GeHfSiV (space group Pmm2, #25), (001) plane strained biaxially by +3.6%, remaining dimensions unchanged; GGA-PBE; average DOS within approximately ±0.2 eV of the Fermi level 0.599 states/eV per atom; elastic strain energy 38.28 meV atom⁻¹; mean in-plane stress σ_∥ (positive = tensile) 9.683 GPa
Fe2Pt3Pd3 (space group P4mm), +2.4% biaxial strain in the (001) plane; GGA-PBEsol; average DOS within approximately ±0.2 eV of the Fermi level 1.063 states/eV per atom; spin polarisation near the Fermi level -41.10 %; largest local spin magnetic moment μ_spin 3.226 Bohr magnetons; mean in-plane stress σ_∥ (positive = tensile) 5.200 GPa
CoMn₂Ni (space group P2/m, #10); GGA-PBEsol (remark: not the ground state); average DOS within approximately ±0.2 eV of the Fermi level 1.556 states/eV per atom; ⟨v_F⟩ 2.015 10⁵ m/s; spin polarisation near the Fermi level 8.41 %; largest local spin magnetic moment μ_spin 1.950 Bohr magnetons
MoRuSi (space group F4̄3m, #216); optB88-vdW; average DOS within approximately ±0.2 eV of the Fermi level 0.174 states/eV per atom; ⟨v_F⟩ 3.494 10⁵ m/s
Br₂MoN₂W (space group P6̄m2, #187), at p = 20 GPa; LDA; average DOS within approximately ±0.2 eV of the Fermi level 0.518 states/eV per atom
AlBiInP (space group R3m, #160), -1.5% biaxial strain parallel to (0001); GGA-PBE (remark: doubtful); average DOS within approximately ±0.2 eV of the Fermi level 0.028 states/eV per atom
Hf4CN3 (space group Pm-3m); GGA-PBE; average DOS within approximately ±0.2 eV of the Fermi level 0.262 states/eV per atom; G_H 174.4 GPa; E_VRH 429.0 GPa; C11 570.4 GPa; C12 112.2 GPa; C44 145.1 GPa
antifluorite magnesium plumbide; GGA-PBE; average DOS within approximately ±0.2 eV of the Fermi level 0.100 states/eV per atom
SnSiGe2 (space group R3m), +2.4% biaxial strain in the (0001) plane; GGA-PBE; average DOS within approximately ±0.2 eV of the Fermi level 0.067 states/eV per atom; elastic strain energy 11.05 meV atom⁻¹; mean in-plane stress σ_∥ (positive = tensile) 2.843 GPa
BiFe₂O₆Ru (space group R3, #146); PW91 (remark: not the ground state; doubtful: the run may have ended in a false, metastable or unconverged electronic or spin state); average DOS within approximately ±0.2 eV of the Fermi level 0.844 states/eV per atom; spin polarisation near the Fermi level -27.73 %; largest local spin magnetic moment μ_spin 3.264 Bohr magnetons
AlBSb₂ (space group C2/m, #12); r²SCAN+rVV10; average DOS within approximately ±0.2 eV of the Fermi level 0.255 states/eV per atom
lanthanum aluminum germanide (space group I4₁md, #109), +1.5% axial strain along [110] at fixed cross-section; GGA-PBE; average DOS within approximately ±0.2 eV of the Fermi level 0.258 states/eV per atom; elastic strain energy 2.227 meV atom⁻¹; uniaxial stress (+ tensile, − compressive) 1.940 GPa
WTaSe2Te2 (space group P3m1), at 2 GPa; rev-vdW-DF2; average DOS within approximately ±0.2 eV of the Fermi level 0.552 states/eV per atom
HfSe₂Te₂Ti, two-dimensional structure; GGA-PBE; average DOS within approximately ±0.2 eV of the Fermi level 0.309 states/eV per atom
AsBrCd₂ (space group P6̄m2, #187), lattice fixed to that of Cd₂AsI; LDA; average DOS within approximately ±0.2 eV of the Fermi level 0.300 states/eV per atom; ⟨v_F⟩ 4.512 10⁵ m/s
GePd₄Si₃ (space group Pm, #6), ε_[100] = +2%, uniaxial; GGA-PBEsol; average DOS within approximately ±0.2 eV of the Fermi level 0.261 states/eV per atom
1T-platinum diselenide (space group P3̄m1, #164); r²SCAN+rVV10 (remark: doubtful: it relaxed to a cell whose proportions differ from the given one's by over 8%); average DOS within approximately ±0.2 eV of the Fermi level 0.112 states/eV per atom
HfTaTi2Si4 (space group Pmmm); PW91; average DOS within approximately ±0.2 eV of the Fermi level 0.566 states/eV per atom
Au (space group Fm-3m); LDA; average DOS within approximately ±0.2 eV of the Fermi level 0.282 states/eV per atom; ⟨v_F⟩ 13.43 10⁵ m/s; G_H 26.45 GPa; E_VRH 75.87 GPa; C11 211.7 GPa; C12 182.5 GPa; vs experiment: shear modulus 27 GPa (fcc), Young's modulus 79 GPa (fcc), C11 192.9 GPa (fcc, single crystal, 298 K, adiabatic), C12 161 GPa
Fe₅Mo₃ (space group Im3̄m, #229), +3.6% biaxial strain parallel to (111); PW91; average DOS within approximately ±0.2 eV of the Fermi level 1.103 states/eV per atom; spin polarisation near the Fermi level 42.02 %; largest local spin magnetic moment μ_spin 2.523 Bohr magnetons
ReSe₄W (space group P6̄m2, #187); LDA; average DOS within approximately ±0.2 eV of the Fermi level 0.589 states/eV per atom; largest local spin magnetic moment μ_spin 0.000 Bohr magnetons
InBiNF (space group P3m1), on the lattice of AuBiNF; PBE+D3(BJ); average DOS within approximately ±0.2 eV of the Fermi level 0.186 states/eV per atom; ⟨v_F⟩ 9.940 10⁵ m/s
S₂SeSn₂Te (space group P3m1, #156), shear strain of +3.38% between the [112̄0] and [11̄00] directions; PBE+D3(BJ); average DOS within approximately ±0.2 eV of the Fermi level 0.236 states/eV per atom; elastic strain energy 1.840 meV atom⁻¹; shear stress component 0.742 GPa
SnMoS4, sheet; GGA-PBEsol; average DOS within approximately ±0.2 eV of the Fermi level 0.393 states/eV per atom